Simulation summary

| crystal | space group | method | result | expt. |
|---|---|---|---|---|
| La3V2N6 | I4/mmm | r2SCAN | bulk modulus 163 GPa | - |
| monoclinic SrNb(PO$_{4}$)$_{2}$ | C2/m | r2SCAN | quadrupole coupling size (Nb) 73.6 MHz; highest NQR line (Nb) 12.0 MHz; field gradient Vzz (P) -3.34 ×10²¹ V/m²; field gradient's asymmetry (P) 0.60 | - |
| Fe3IrPt6 | P21/m | r2SCAN | mean Bader basin volume (Fe) 9.9 Å³; mean Bader basin volume (Ir) 15.2 Å³; mean Bader basin volume (Pt) 16.6 Å³ | - |
| dehydrated dioptase (copper(II) metasilicate) | - | r2SCAN | bulk modulus 89 GPa | - |
| rhombohedral Y$_{2}$Ni$_{6}$B | R$\bar{3}$m | r2SCAN | mean Bader basin volume (Y) 13.0 Å³; mean Bader basin volume (Ni) 13.8 Å³; mean Bader basin volume (B) 8.6 Å³ | - |
| Li2MnSiS4 | I-4 | r2SCAN | net moment 0.00 μB per atom | - |
| monoclinic PbFe$_{2}$Cl$_{6}$ | C2/c | r2SCAN+U+rVV10 | field gradient Vzz (Pb) -16.7 ×10²¹ V/m²; field gradient's asymmetry (Pb) 0.40; field gradient Vzz (Fe) 16.1 ×10²¹ V/m²; field gradient's asymmetry (Fe) 0.30 | - |
| Sr3MgRh3 | Cmcm | r2SCAN | shear modulus 24.4 GPa; Young's modulus 63.6 GPa; Poisson ratio 0.30; density 5.73 g/cm³; hydrostatic bulk modulus 52.8 GPa; universal anisotropy index 0.12 | - |
| tetragonal HgCd$_{2}$ | I4/mmm | r2SCAN | wavelength (dip in reflectance) 600 nm; reflectance (dip in reflectance) 75 % | - |
| Rb4Zr3Te16 | C2/c | r2SCAN+rVV10 | volume 35.9 Å³ per atom | volume 35.64 Å³/atom (293 K, diffraction) |
| monoclinic K$_{2}$LiInMo$_{3}$O$_{12}$ | P2$_{1}$ | r2SCAN | shear modulus 20.9 GPa; Young's modulus 53.3 GPa; Poisson ratio 0.27; density 3.57 g/cm³; hydrostatic bulk modulus 37.6 GPa; universal anisotropy index 0.72 | - |
| monoclinic AgCoSe$_{4}$ | P2/m | r2SCAN | elastic constant (C11) 79.0 GPa; elastic constant (C12) 31.3 GPa; elastic constant (C13) 16.1 GPa; elastic constant (C22) 135 GPa; elastic constant (C23) 35.6 GPa; elastic constant (C33) 87.5 GPa | - |
| rhombohedral Mg$_{2}$Al$_{3}$VS$_{8}$ | R$\bar{3}$m | r2SCAN | mean Bader charge (Mg) 1.68 e; mean Bader charge (Al) 2.37 e; mean Bader charge (V) 1.59 e; mean Bader charge (S) -1.51 e | - |
| rhombohedral Cs$_{3}$NaU$_{3}$Se$_{8}$ | R$\bar{3}$m | r2SCAN+rVV10 | net moment 0.40 μB per atom | - |
| tetragonal Ti$_{2}$MnAg | P4/mmm | r2SCAN | shear modulus 46.7 GPa; Young's modulus 126 GPa; Poisson ratio 0.35; density 7.09 g/cm³; hydrostatic bulk modulus 138 GPa; universal anisotropy index 2.0 | - |
| trigonal AgNb$_{2}$Se$_{4}$ | P3m1 | r2SCAN+rVV10 | elastic constant (C11) 131 GPa; elastic constant (C12) 30.4 GPa; elastic constant (C13) 26.6 GPa; elastic constant (C33) 91.1 GPa; elastic constant (C44) 10.7 GPa; elastic constant (C14) -0.6 GPa | - |